Calculated properties

r2SCAN+rVV10 predicts that the neutral V$_\text{Ge}$ defect (site 1 of 2) in ZnKRbGe [Amm2, #38] (32-atom cell) (remark: doubtful: the moment doesn't fit the electron count, so bands are partly filled on this k-mesh) has a cell spin magnetic moment of 0.750 μB and a largest atomic spin magnetic moment of 0.036 μB.
HSEsol predicts that InMg$_2$SrGe(1 0 0) surface [I4mm, #107] (9.1 Å film) has a workfunction of 3.4 eV.
EAM (force field) gives gold(1 0 0) surface [C2/m, #12] (8.9 Å film) a specific surface energy of 1.0 J/m². In experiments on Au (fcc, Fm-3m), the mean surface energy is 1.4 J/m² (solid surface tension).
HSE06 gives a neutral Pb vacancy in PbCdSn2Te4 [P2/m] (32-atom cell) a calculated occupied-unoccupied gap of 0.000 eV.
N12-SX gives TiCrAgS$_4$ [P2/m, #10] a calculated largest eigenvalue gap in the neighborhood of the Fermi level of 0.789 eV, a calculated occupied-unoccupied gap of 0.789 eV and a largest atomic spin magnetic moment of 2.739 μB.
LDA predicts that AlGa$_4$Co$_5$(1 1 0) surface [P4/mmm, #123] (8.0 Å film) has a workfunction of 5.0 eV.
BEEF-vdW predicts that WV$_2$TiSi$_2$ [Pm, #6] has an average DOS within approximately ±0.4 eV of the Fermi level of 0.745 states/eV per atom.
r2SCAN+SOC gives a neutral Nb vacancy (site 2 of 2) in Ti2Nb3CN4 [P-6m2] (40-atom cell, from the pure elements) (remark: doubtful: it includes the strain energy of another functional's geometry) a formation enthalpy of 3.6 eV.
r2SCAN predicts that VCs$_2$Cl$_4$Br$_2$(1 0 0) surface [I4/mmm, #139] (11.0 Å film) has a largest atomic spin magnetic moment of 1.010 μB.
HISS predicts that a neutral Pd vacancy (site 3 of 3) in Ba2SrPd4Sn3 [P-4m2] (30-atom cell) has an average DOS within approximately ±0.4 eV of the Fermi level of 0.514 states/eV per atom.
HSE06 predicts that Mo$_3$TiSe$_5$Te$_3$ [P1, #1] has an average DOS within approximately ±0.4 eV of the Fermi level of 0.259 states/eV per atom.
r2SCAN+D3(BJ)-ATM predicts that ZnNa$_2$PH [P2$_1$/m, #11] (remark: doubtful) has a hole effective mass (harmonic mean over directions) of 0.463 m_0.
SevenNet-l3i5 (machine-learned potential) predicts that W$_2$Ta$_3$TiN$_6$ [P3m1, #156] has an elastic stiffness coefficient c$_{44}$ of 94.31 GPa and a polycrystalline Poisson's ratio ν (Hill average) of 0.283.
PBEsol gives the neutral V$_\text{O}$ defect (next to 1 Ir) in InIrSc$_2$O$_8$ [Cmmm, #65] (24-atom cell) an average DOS within approximately ±0.4 eV of the Fermi level of 0.490 states/eV per atom.
HSE06 gives the neutral V$_\text{Mo}$ defect (site 2 of 2) in Mo$_2$CaSrO$_8$ [I$\bar{4}$m2, #119] (36-atom cell) a calculated largest eigenvalue gap in the neighborhood of the Fermi level of 2.973 eV, a calculated occupied-unoccupied gap of 2.973 eV, a cell spin magnetic moment of 6 μB and a largest atomic spin magnetic moment of 1.419 μB.
PBEsol gives an yttrium-on-barium substitution (Y_Ba) in ordered Ba0.5Ca0.5O [Pnma, orthorhombic] (on 1 of 8 sublattice sites) (remark: doubtful: the moment doesn't fit the electron count, so bands are partly filled on this k-mesh) a calculated largest eigenvalue gap in the neighborhood of the Fermi level of 2.621 eV and a calculated occupied-unoccupied gap of 0.000 eV.
rVV10 predicts that a sheet of VSnSe4 [C2/m] (1 layer) has an average DOS within approximately ±0.2 eV of the Fermi level of 0.516 states/eV per atom, a spin polarization near E$_F$ of 41.88 % and a largest atomic spin magnetic moment of 1.148 μB.
PBEsol gives AlTi$_8$Sb$_2$(1 0 0) surface [C2/m, #12] (13.3 Å film) a specific surface energy of 1.5 J/m².
r2SCAN gives YInO3 [Pnma] a mean atomic volume of 13 Å³ per atom. Experiment gives YInO3 (P63cm) a volume of 13.86 Å³/atom (diffraction).
GAM predicts that NbTaTi$_2$C$_4$(1 1 0) surface [P4mm, #99] (4.4 Å film) (remark: doubtful: it includes the strain energy of another functional's geometry) has a specific surface energy of 1.5 J/m².
r2SCAN predicts that the Sb$_\text{Te}$ defect (site 4 of 4) in Cd$_4$MgSeTe$_4$ [Cm, #8] (12.5% Sb) has a lattice constant a of 15.18 Å, a lattice parameter b of 4.481 Å, a c of 11.24 Å, an average bond length at the dopant site (4 nearest neighbors) of 2.781 Å and an atomic volume change ΔΩ/Ω$_0$ of -0.303 %.
r2SCAN gives S substituting for Se in Y2Ga2Se [R-3m] (1 in 7) an average DOS within approximately ±0.4 eV of the Fermi level of 0.218 states/eV per atom.
r2SCAN predicts that Cu$_2$CeLa$_3$O$_8$ [Amm2, #38] (remark: doubtful: it includes the strain energy of another functional's geometry) has a formation energy from the elements of -3.0 eV atom⁻¹.
PBEsol predicts that the Si$_\text{Ga}$ defect (5-fold site) in Al$_4$Ga$_3$CuBa$_2$ [C222, #21] (1 in 9) has a substitution energy E$_{sub}$ of 0.1 eV.
PBEsol gives In2HfSiO7 [Cm] (remark: without LO-TO splitting) a top zone-centre optical mode of 1011 cm^-1.
PBEsol predicts that Fe2Rh6B [Fm-3m] has an average DOS within approximately ±0.2 eV of the Fermi level of 0.700 states/eV per atom, a spin polarization near E$_F$ of 1.81 %, a G$_H$ of 109.5 GPa, a polycrystalline Young's modulus (Hill) of 286.3 GPa, an elastic stiffness coefficient c$_{11}$ of 380.6 GPa and an elastic stiffness coefficient c$_{12}$ of 180.5 GPa.
mBEEF gives Sn$_2$InZr(1 1 0) surface [P4/mmm, #123] (10.9 Å film) an average DOS within approximately ±0.2 eV of the Fermi level of 0.546 states/eV per atom.
r2SCAN+SOC predicts that RuIr5Ga4 [P4/mmm] has an average DOS within approximately ±0.2 eV of the Fermi level of 0.475 states/eV per atom.
PBEsol+U gives the P$_\text{Ti}$ defect in n = 2 Ruddlesden–Popper Ti$_2$Sr$_3$O$_7$ (1 in 8) (remark: doubtful: the moment doesn't fit the electron count, so bands are partly filled on this k-mesh) a cell spin magnetic moment of 0.778 μB and a largest atomic spin magnetic moment of 0.193 μB.
rev-vdW-DF2 gives Ga$_2$SbS$_4$(1 0 0) surface [I4/m, #87] (7.2 Å film) (remark: doubtful: it includes the strain energy of another functional's geometry) a specific surface energy of 0.3 J/m².
PBEsol gives Cd$_4$Mg$_2$S$_2$Te$_3$Se [C2, #5] a formation energy from the elements of -0.6 eV atom⁻¹.
PBEsol predicts that the (100) surface of LaNiGeN [P4/nmm] (3.8 Å film) has an average DOS within approximately ±0.2 eV of the Fermi level of 0.253 states/eV per atom.